Calculations on cubic Sb2Os2O7 (Fd-3m) with r²SCAN yield a formation enthalpy of -1.09 eV/atom. Experiment gives TiMn2 (P63/mmc) a formation enthalpy of -87 kJ/mol (give or take 0.023, at 298 K, by drop calorimetry). With LDA, we obtain for hexagonal TiMn2 (P63/mmc) a formation enthalpy of -0.34 eV/atom. Calculations on trigonal CoAuCu (P3m1) with GGA-PBE yield a formation enthalpy of 0.23 eV/atom. With MACE-MPA-0+D3(BJ) (machine-learned potential), we obtain for tetragonal Hf4Sn2SiGeO16 (P-4m2) a formation enthalpy of -2.83 eV/atom. With PBE+D3(BJ), we obtain for monoclinic AlB5N3As3 (C2) a formation enthalpy of -0.15 eV/atom. Calculations on orthorhombic Nb2TiTaO8 (Pmmm) with GGA-PBE (remark: doubtful: it includes the strain energy of another functional's geometry) yield a formation enthalpy of -2.83 eV/atom. With GGA-PBE, we obtain for cubic RuIr (Pm-3m) a formation enthalpy of 0.60 eV/atom. Calculations on orthorhombic RhCu2Al3 (Fmm2) with r²SCAN (remark: doubtful: it includes the strain energy of another functional's geometry) yield a formation enthalpy of -0.31 eV/atom. With GGA-PBE, we obtain for orthorhombic Au3In (Pmmn) a formation enthalpy of -0.13 eV/atom. Calculations on trigonal Pb2SbAuTe5 (P3m1) with SCAN (remark: doubtful: it includes the strain energy of another functional's geometry) yield a formation enthalpy of -0.16 eV/atom. Calculations on monoclinic Pb2Sn3C5 (C2) with LAK (remark: doubtful: it includes the strain energy of another functional's geometry) yield a formation enthalpy of 1.01 eV/atom. With GGA-PBE, we obtain for InBN2 (P3m1) a formation enthalpy of 0.19 eV/atom. Calculations on In3AlN4 (Pm) with revPBE (remark: doubtful: it includes the strain energy of another functional's geometry) yield a formation enthalpy of -0.07 eV/atom. Calculations on hexagonal ScB3N4 (P-6m2) with MACE-MPA-0 (machine-learned potential) (remark: doubtful: it includes the strain energy of another functional's geometry) yield a formation enthalpy of 0.09 eV/atom. With AM05, we obtain for orthorhombic In2GaSb3 (Imm2) a formation enthalpy of -0.10 eV/atom. Calculations on ScCu2 (I4/mmm) with GGA-PBEsol yield a formation enthalpy of -0.25 eV/atom.